Task: estimate the PBEsol result for Zr3Hf3SiC2N3 in Cm, no. 8.
Answer: a 5.789 Å, b lattice parameter 10.01 Å, length of lattice vector c 5.749 Å, crystallographic density Dx 9.566 g/cm3, avg. NN distance rNN 2.246 Å and lattice angle β of the conventional cell 109.7 degrees

Q: What does r2SCAN give for the Sb_Se defect in Cd2SSe in P-4m2, no. 115 (1 in every 8 substituted)?
A: The a is 4.252 Å, the length of lattice vector c is 6.063 Å, the average nearest-neighbor distance at the 4-coordinate dopant site is 2.744 Å and the ΔV_atom/V_atom is 1.231 %.

In experiments on BaFe2S4 (I4/m), a = 7.678, c = 5.292 Å (β).
Task: estimate the PBE result for beta-BaFe2S4 in I4/m.
Answer: a 7.725 Å and length of lattice vector c 5.185 Å

Task: estimate the PBE result for the Zn_Cu defect in cubic Laves phase Cu2Mg (1 in every 16 substituted).
Answer: a 7.063 Å, average nearest-neighbor distance at the 6-coordinate dopant site 2.501 Å and ΔV_atom/V_atom 0.687 %

When InSbSe3 (α, orthorhombic) is measured, the density is 6.07 g/cm³.
Q: What does r²SCAN+D3(BJ) give for InSbSe3 in R3m, no. 160?
A: The a is 4.001 Å, the length of lattice vector c is 28.41 Å, the crystallographic density Dx is 5.990 g/cm3, the avg. NN distance rNN is 2.755 Å and the mean interlayer d-spacing is 9.468 Å.

Q: What does PBE give for zirconium(III) nitride (ZrN) in P63/mmc, no. 194?
A: The a is 3.192 Å and the length of lattice vector c is 5.502 Å.

In the lab, ZnSe (F-43m) shows a = 5.67 Å (cubic) and a density of 5.264 g/cm³ (cubic, single crystal, 300 K).
Q: What does LDA give for zinc monoselenide (ZnSe)?
A: The a is 5.578 Å, the crystallographic density Dx is 5.524 g/cm3, the avg. NN distance rNN is 2.415 Å and the mean interatomic distance between selenium and its 4 nearest neighbouring atoms is 2.415 Å.

Q: What does PBE give for hafnium zirconate (HfZrO4) in P-4m2, no. 115?
A: The a is 3.605 Å and the length of lattice vector c is 5.262 Å.

Task: estimate the PBEsol result for the Sb_Si defect (site 2 of 2) in Si4Ge3C in R3m, no. 160 (+3% (111) epitaxial strain, dopant fraction 1/16).
Answer: a 7.624 Å, length of lattice vector c 9.074 Å, mean dopant–nearest-neighbour distance 2.305 Å and ΔV_atom/V_atom 1.013 %

When Bi2Se3 (R-3m) is measured, a = 4.14, c = 28.701 Å (rhombohedral, 300 K, hexagonal setting, powder XRD) and the density is 7.51 g/cm³ (298 K).
Task: estimate the PBE+D3(BJ) result for alpha-bismuth triselenide.
Answer: a 4.141 Å, length of lattice vector c 28.38 Å, crystallographic density Dx 7.741 g/cm3, avg. NN distance rNN 2.903 Å and mean interlayer d-spacing 9.460 Å

Q: What does PBE+D3(BJ) give for Bi substituting for Te (3-fold site) in rhombohedral Sb2Te3 in R-3m (under +3% of biaxial strain in the (0001) plane, 16.7% Bi)?
A: The a is 4.402 Å, the length of lattice vector c is 28.43 Å, the average nearest-neighbor distance at the 3-coordinate dopant site is 3.019 Å and the ΔV_atom/V_atom is -1.613 %.

Q: What does r2SCAN give for the Se_Sb defect in Al2InAs2Sb in P3m1, no. 156 (25% Se-doped)?
A: The a is 4.195 Å, the length of lattice vector c is 10.37 Å, the average nearest-neighbor distance at the 4-coordinate dopant site is 2.675 Å and the ΔV_atom/V_atom is -1.248 %.